Calculated properties

When Y2CoIn8 in P4/mmm (on the lattice of Sc2CoIn8) is calculated with r²SCAN, the electronic density of states near the Fermi level (within about 0.4 eV) is 0.371 states/eV per atom, the G$_H$ is 45.55 GPa, the E$_{VRH}$ is 117.2 GPa, the elastic modulus C$_{11}$ is 157.7 GPa, the elastic modulus C$_{12}$ is 56.14 GPa and the elastic modulus C$_{13}$ is 60.56 GPa.

We ran r2SCAN+D3(BJ) on PtSnTe$_8$Ti$_2$ in #10 and found that its electronic density of states near the Fermi level (within about 0.4 eV) is 0.489 states/eV per atom.

When Nb2Pt2Se5Te3 in P3m1 is calculated with DFT-LDA (remark: doubtful: the average over energy may be far from the value at the Fermi level itself, and can even change the other way), the electronic density of states near the Fermi level (within about 0.4 eV) is 0.531 states/eV per atom.

When Ge$_3$Pu in #221 is calculated with r²SCAN (remark: not the ground state), the electronic density of states near the Fermi level (within about 0.4 eV) is 0.702 states/eV per atom and the largest local spin magnetic moment μ$_{spin}$ is 4.997 Bohr magnetons.

When In$_4$Mn$_4$Nb$_3$Ta$_5$ in #107 (pressurized to 2.5 GPa) is calculated with GGA-PBEsol, the electronic density of states near the Fermi level (within about 0.4 eV) is 0.714 states/eV per atom.

When Ti8Ru3Pd in P4/mmm is calculated with DFT-LDA, the electronic density of states near the Fermi level (within about 0.4 eV) is 0.906 states/eV per atom.

We ran rSCAN on Ti5Pd2NiSi8 in Pm (+2% biaxial strain in the (001) plane) and found that its electronic density of states near the Fermi level (within about 0.4 eV) is 0.445 states/eV per atom.

We ran r²SCAN on filled skutterudite As$_{12}$LaOs$_4$ and found that its electronic density of states near the Fermi level (within about 0.4 eV) is 0.581 states/eV per atom.

When Mn2FePtNi8 in Cm (-1.6% biaxial strain in the (100) plane) is calculated with r²SCAN, the electronic density of states near the Fermi level (within about 0.4 eV) is 0.508 states/eV per atom, the degree of spin polarisation around E$_F$ is -34.31 %, the largest local spin magnetic moment μ$_{spin}$ is 3.648 Bohr magnetons, the E$_{strained}$ − E$_{unstrained}$ is 7.250 meV per atom and the average in-plane normal stress (+ tensile, − compressive) is -6.413 GPa.

When Ga$_5$Mn$_2$ in #127 (pressurized to 12 GPa) is calculated with revTPSS, the electronic density of states near the Fermi level (within about 0.4 eV) is 0.421 states/eV per atom, the degree of spin polarisation around E$_F$ is -23.53 % and the largest local spin magnetic moment μ$_{spin}$ is 2.077 Bohr magnetons. In the lab, Ga5Mn2 (P4/mbm) at ambient pressure shows an ordered moment of 1.777 μB (for Mn, neutron diffraction).

When N$_3$Sc$_2$Ti in #65 is calculated with GGA-PBEsol, the electronic density of states near the Fermi level (within about 0.4 eV) is 0.212 states/eV per atom, the G$_H$ is 185.1 GPa, the E$_{VRH}$ is 441.4 GPa, the Hill-averaged Poisson ratio is 0.193, the polycrystalline longitudinal elastic wave velocity v$_l$ is 10.09 km/s and the aggregate shear-wave velocity V$_S$ is 6.227 km/s.

When FeGaMnW in #111 is calculated with r²SCAN, the electronic density of states near the Fermi level (within about 0.4 eV) is 0.363 states/eV per atom and the energy relative to the ordered F$\bar{4}$3m structure is 53.59 meV per atom.